Computed values

Compound & Symmetry & Case & Method & Remark & Result & observed \\
\hline
PtGe & Imm2, orthorhombic & - & rev-vdW-DF2 & - & near-Fermi-level density of states (DOS, window half-width ≈ 0.4 eV) 0.456 states/eV per atom; maximum zone-centre vibrational frequency of the computational cell 260.0 cm-1 & - \\
Sc4TiO8 & C2/m & -0.75% biaxial strain in the (010) plane & HSE06 hybrid DFT & - & computed lowest direct bandgap 4.646 eV; strain energy E$_s$ 1.165 meV atom⁻¹; average in-plane normal stress (+ tensile, − compressive) -2.078 GPa & - \\
D019 Fe$_3$Ga & P6$_3$/mmc, hexagonal & +1.6% strain applied along the [0001] axis & DFT (PBEsol) & - & volume 11.7 Å³ per atom & unstrained Fe3Ga (Pm-3m): volume = 12.67 Å³/atom (diffraction) \\
Li$_2$SiSe$_3$ & Imm2, orthorhombic & - & SevenNet-l3i5 (machine-learned potential) & - & G$_{VRH}$ 10.53 GPa; Hill-averaged Young's modulus 28.40 GPa; polycrystalline Poisson's ratio ν (Hill average) 0.348; longitudinal sound velocity v$_l$ (polycrystalline) 3.704 km/s; S-wave velocity of the polycrystalline material 1.789 km/s; Θ$_D$ (elastic) 209.2 K & - \\
K2CdSnS4 & I-4 & - & SCAN+rVV10 & - & heat of formation -1.03 eV atom⁻¹ & - \\
Nb$_3$W$_3$Mo$_3$Mn$_2$Fe & Imm2, orthorhombic & - & HSE06 hybrid DFT & doubtful & heat of formation 0.19 eV atom⁻¹ & - \\
Rb3K3TeS2Se3 & R3 & +1.5% uniaxial strain along [1-100], other dimensions held & PET-OMat-S (machine-learned potential) & - & strain energy E$_s$ 0.697 meV atom⁻¹; uniaxial stress σ (positive in tension) 0.387 GPa & - \\
YCoF$_6$ & R$\bar{3}$, rhombohedral & - & r2SCAN meta-GGA & - & ρ 3.667 g/cm³; nearest-neighbor distance averaged over all atoms 1.945 Å; c-axis lattice parameter 14.25 Å; average distance from the Y site to its 6 nearest neighbors 2.180 Å & - \\
AgGePSe & R3m, rhombohedral & - & HSE06 hybrid DFT & - & near-Fermi-level density of states (DOS, window half-width ≈ 0.2 eV) 0.057 states/eV per atom & - \\
ordered Zr$_{0.25}$Ti$_{0.75}$Te$_2$ & R$\bar{3}$m, rhombohedral & - & OFR2 & doubtful & near-Fermi-level density of states (DOS, window half-width ≈ 0.4 eV) 0.424 states/eV per atom & - \\
Cd2Sn3O8 & C2/m & at 6 GPa & r2SCAN meta-GGA & - & lowest Γ-point phonon frequency excluding acoustic modes (imaginary reported as negative) 101.6 cm-1; mean clamped-ion dielectric constant 3.938; static refractive index n(0) averaged over directions 1.984 & - \\
AlN & P4$_2$/mnm, tetragonal & - & vdW-DF3-opt2 & - & maximum zone-centre vibrational frequency of the computational cell 804.7 cm-1 & - \\
BaAu$_2$Ga$_2$ & I4/mmm, tetragonal & +2.25% strain applied along the [001] axis & r2SCAN meta-GGA & - & computed band gap 0.00 eV & - \\
PdSi & P4/nmm & - & r2SCAN meta-GGA & - & heat of formation -0.45 eV atom⁻¹ & PdSi (Pnma): formation enthalpy = -54 kJ/mol \\
TiZnBi & I4/mmm & +5.4% shear strain between [110] and [001] & HSE06 hybrid DFT & - & near-Fermi-level density of states (DOS, window half-width ≈ 0.2 eV) 0.417 states/eV per atom; strain energy E$_s$ 8.346 meV atom⁻¹; tangential stress 2.440 GPa & - \\
Pd$_3$Ga$_2$ & I4/mmm, tetragonal & - & vdW-DF-C09 & - & near-Fermi-level density of states (DOS, window half-width ≈ 0.2 eV) 0.334 states/eV per atom & - \\